Computed values

silver gallium telluride (AgGaTe2) [P2_1/c, No. 14], (010) facet, 12.2 Å film
functional: DFT-PBEsol
computed smallest direct gap: 1.116 eV
experiment: bulk AgGaTe2 (chalcopyrite, I-42d): band gap = 1.32 eV (300 K)

B3Si [C2/m]
functional: DFT-r2SCAN
computed widest gap near the Fermi level: 1.541 eV
computed gap between filled and empty levels: 1.541 eV
experiment: B3Si (Imma): band gap = 2.0 eV (diffuse reflectance)

NbCaSr2O6 [P2_1/c, No. 14], neutral O vacancy defect (Vac_O) (site 1 of 3), 40-atom cell, from the pure elements
functional: DFT-PBEsol
formation energy: -0.54 eV

U2AsN2 (11-20) surface [P-3m1, No. 164], 5.7 Å film
functional: DFT-PBEsol
computed band gap: 0.00 eV

Ba2MgPd4Sb3 [P-4m2], neutral C interstitial, 30-atom cell, from the pure elements
functional: DFT-HSE06
remark: doubtful: it includes the strain energy of another functional's geometry
formation energy: 3.11 eV

Pt4La2GeSi3 [P-4m2, No. 115], neutral Si vacancy defect (Vac_Si) (5-fold site), 30-atom cell, from the pure elements
functional: PET-OMAD-S (machine-learned potential)
formation energy: 2.36 eV

Ni6RhW (100) surface [I4/mmm, No. 139], 3.6 Å film
functional: DFT-HSE06
density of states within about 0.2 eV of the Fermi level: 0.281 states/eV per atom
spin polarisation near the Fermi level: 36.35 %
largest spin moment on one atom: 0.961 μB

BiOsSe (010) surface [P2_1/c, No. 14], 12.8 Å film
functional: DFT-HSE06
ionization energy: 4.77 eV

CoMn3Mo2 [R-3m, No. 166]
functional: LDA (VWN)
density of states within about 0.4 eV of the Fermi level: 1.214 states/eV per atom

Ga2ZnCo3 [P4/mmm, No. 123]
functional: DFT-r2SCAN
elastic constant C33: 286.3 GPa
elastic constant C44: 134.3 GPa
Poisson's ratio (Hill average): 0.276
longitudinal speed of sound in a polycrystal: 6.012 km/s
transverse speed of sound in a polycrystal: 3.342 km/s
elastic Debye temperature: 491.7 K

MnCd2SbO6 [C2/m, No. 12], Hg-on-Cd substitution (Hg_Cd), 1 in 8
functional: DFT-r2SCAN
remark: not the ground state
lattice constant a: 9.586 Å
lattice constant b: 5.430 Å
lattice constant c: 5.301 Å
mean distance from the doped site to its 5 nearest neighbours: 2.368 Å
change in volume per atom: 0.358 %

HgBaKSb [F-43m, No. 216]
functional: DFT-HSE06
formation energy: -0.75 eV/atom

NbNiAs [Pnma]
functional: HISS
computed band gap: 0.00 eV

GaCo2Ge2 [P-3m1, No. 164], neutral Ga self-interstitial (Ga_i), 30-atom cell
functional: PBEsol+DMFT
largest lasting moment of a d shell in the paramagnet: 0.110 μB
largest instantaneous moment of a d shell: 1.351 μB

MnIn3Mg2S8 [R-3m, No. 166], neutral S self-interstitial (S_i), 28-atom cell, from the pure elements
functional: PET-OMat-S (machine-learned potential)
formation energy: 1.07 eV

Sn3Ge6Si14P [P1, No. 1], far pair
functional: DFT-PBEsol
remark: doubtful
interaction energy of the pair (negative for attraction): 0.645 eV